DFT results

| Crystal | Space group | Case | Method | Remark | Result | measured |
|---|---|---|---|---|---|---|
| rock-salt GaN | Fm-3m | - | LDA+SOC | - | calculated E_gap 0.39 eV | GaN (wurtzite, P63mc): band gap = 3.42 eV |
| Mg5ZnSe6 | R3 | - | r2SCAN+D4 | - | mh* (harmonic average over directions) 0.565 mₑ | - |
| BaCoF4 | Cmc2_1 | biaxial ε∥ = +0.5%, (001) plane | DFT (r2SCAN) | - | average volume per atom 14.9 Å³ per atom | unstrained BaCoF4 (Cmc21): volume = 15.02 Å³/atom (diffraction) |
| HfMoN2 | P-6m2 | +1.5% shear strain between [11-20] and [1-100] | DFT-PBEsol | doubtful | strain energy per atom 0.364 meV per atom | - |
| LiAuSn2 | P-3m1 | - | DFT (LDA) | - | electronic DOS in a window of about ±0.2 eV centered on the Fermi energy 0.350 states/eV per atom; average vF 9.646 10⁵ m/s | - |
| ordered Sn0.25Si0.75 | P-4m2 | - | DFT (LDA) | - | average volume per atom 22.9 Å³ per atom | - |
| Hf2SnGeO8 | Immm | biaxial ε∥ = -1.6%, (001) plane | r2SCAN+rVV10 | - | average volume per atom 11.2 Å³ per atom | - |
| EuGeN2 | P3m1 | - | DFT-PBEsol | doubtful | electronic DOS in a window of about ±0.2 eV centered on the Fermi energy 0.839 states/eV per atom; spin polarization near EF 87.91 % | - |
| WSeTe | P-3m1 | +2% biaxial strain in the (0001) plane | rev-vdW-DF2 | - | average volume per atom 23.7 Å³ per atom | - |
| Ni6GaSi2 | P-62m | - | PET-OMat-S (machine-learned potential) | - | C44 91.68 GPa; Voigt-Reuss-Hill Poisson ratio ν_VRH 0.324; longitudinal sound speed in the polycrystalline material 6.054 km/s; transverse elastic wave velocity in the polycrystal 3.092 km/s; elastic Debye temperature θD 459.6 K | - |
| CoNi3Ge2Si2 | Pm | - | DFT-PBEsol | - | enthalpy of formation -0.48 eV/atom | - |
| HfZr2N3 | P-3m1 | +1% strain applied along the [11-20] axis | PET-OMat-S (machine-learned potential) | - | average volume per atom 12.1 Å³ per atom | - |
| BaNaAgSnSe4 | C2 | P = 1 GPa | DFT-PBE | - | largest Ba–ligand distance in the first coordination shell 3.485 Å; (V − V0)/V0 -3.196 % | - |
| Hf3Zr2C4N | R3m | - | DFT-PBEsol | - | cell length a 3.265 Å; unit cell dimension c 39.90 Å; D_calc 10.55 g/cc; average nearest-neighbor distance ⟨dNN⟩ 2.284 Å | - |
| In3AlN2As2 | Cmm2 | at the lattice parameters of In3AlN2P2 | DFT (r2SCAN) | - | electronic DOS in a window of about ±0.2 eV centered on the Fermi energy 0.100 states/eV per atom | - |
| PtCu3 | Pm-3m | - | SCAN | doubtful | average vF 5.949 10⁵ m/s | - |